First-principles data

| Compound | Symmetry | Case | Functional | Volume [Å³ per atom] | observed |
|---|---|---|---|---|---|
| LiGeNbO5 | Pnma | under uniaxial strain of -1.5% in the [100] direction | PBE | 13 | unstrained LiGeNbO5 (Pnma): volume 12.18 Å³/atom (diffraction) |
| barium lanthanum tantalum oxide (Ba2LaTaO6) | R-3 | at 16 GPa | PET-OMAD-S (machine-learned potential) | 14 | - |
| Ge3Sn | P-6m2 | - | LDA | 20 | - |
| Ga2AlSb3 | Cm | - | MACE-MPA-0 (machine-learned potential) | 30 | - |
| tin zinc oxide (Sn5ZnO6) | Pm | - | r2SCAN+D3(BJ) | 17 | - |
| Sn3C2Ge | P63mc | - | revTPSS | 20 | - |
| W3Nb3C2N4 | Cm | under biaxial strain of +2.25% in the (001) plane | r²SCAN | 11 | - |
| AlB3N2P2 | P3m1 | at 1.5 GPa | PBE+D3(BJ) | 10 | - |